With GLLB-SC, we obtain for Sr2PbS3 (#71) an effective mass of electrons of 0.31 mₑ.
With r²SCAN+SOC, we obtain for La3Cu2Sn4 (#12) (+1% (100) biaxial strain) a calculated band gap of 0.00 eV.
In the lab, KAgC2N2 (P-31c) shows a volume of 23.02 Å³/atom (diffraction). Calculations on KAgC2N2 (#166) with PBEsol yield an average volume per atom of 23.4 Å3/atom.
Calculations on VCo5Ga6 (#71) (+3% (010) biaxial strain) with MS-PBEl yield a density of states within about 0.4 eV of the Fermi energy of 0.447 states/eV per atom, a spin polarisation of the electronic states near the Fermi level of 20.00 % and a maximum local spin moment of 1.898 Bohr magnetons.
Calculations on CuP2VS6 (#13) with BEEF-vdW (remark: not the ground state; doubtful: it includes the strain energy of another functional's geometry) yield a ΔHf of -0.41 eV per atom.
With PBEsol, we obtain for Cs2CeI6 (#164) a calculated min. direct gap of 0.784 eV.
With HSE06, we obtain for YCuCoP2 (#119) a density of states within about 0.2 eV of the Fermi energy of 0.211 states/eV per atom.
With PBEsol, we obtain for NbW4Cr5 (#123) an average volume per atom of 13.6 Å3/atom.
With OFR2, we obtain for Pt3NiTe8 (#166) a density of states within about 0.4 eV of the Fermi energy of 0.388 states/eV per atom.
Calculations on NiCu15 (P-6m2) with PBEsol+DMFT yield a largest long-lived d-shell local moment in the paramagnetic state of 0.110 Bohr magnetons, a largest instantaneous d-electron local moment of 0.966 Bohr magnetons and a m*/m_band of 1.112.
Calculations on YAlTa2O8 (P2) with SevenNet-0 (machine-learned potential) yield an average volume per atom of 11.9 Å3/atom.
With rVV10, we obtain for Ge2H2Cl4 (#14) (remark: doubtful) a mh* (harmonic average over directions) of 2.029 mₑ.